Computed values

[PBE] tetragonal Nb4SiCN2 [I4/mmm]: formation energy from the elements = -0.39 eV per atom
[PET-MAD-S 1.6 (machine-learned potential)] monoclinic Ta2WS6 [Cm], two-dimensional crystal, 1 ML (remark: doubtful: it includes the strain energy of another functional's geometry): formation energy from the elements = -1.12 eV per atom
[PBEsol] Ca6AsNSb2 [Fm-3m]: formation energy from the elements = -1.06 eV per atom
[PET-OMat-S (machine-learned potential)] orthorhombic NbWMo [Fmm2]: formation energy from the elements = -0.05 eV per atom
[SevenNet-l3i5 (machine-learned potential)] tetragonal MgHfAs2 [I-42d]: formation energy from the elements = -0.51 eV per atom
[PBE+D2] NiClBr [R3m], sheet, 1 layer (remark: doubtful: it includes the strain energy of another functional's geometry): formation energy from the elements = -0.54 eV per atom
[rev-vdW-DF2] Hf3SSe5 [Cm] (remark: doubtful: it includes the strain energy of another functional's geometry): formation energy from the elements = -1.48 eV per atom
[r2SCAN] pyrite-type palladium diselenide (remark: doubtful: it includes the strain energy of another functional's geometry): formation energy from the elements = -0.27 eV per atom
[PBE] rutile-type ruthenium oxide: formation energy from the elements = -1.01 eV per atom; vs experiment: formation enthalpy -72.8 kcal/mol (298 K)
[PBE] C54 titanium disilicide: formation energy from the elements = -0.55 eV per atom; vs experiment: formation enthalpy -160 kJ/mol, or -0.554 eV/atom (mass spectrometry)
[WC] orthorhombic ordered PtGe0.5Si0.5 [Pmc21] (remark: doubtful: it includes the strain energy of another functional's geometry): formation energy from the elements = -0.59 eV per atom
[PET-OMat-S (machine-learned potential)] MoRuGe2 [P21]: formation energy from the elements = -0.16 eV per atom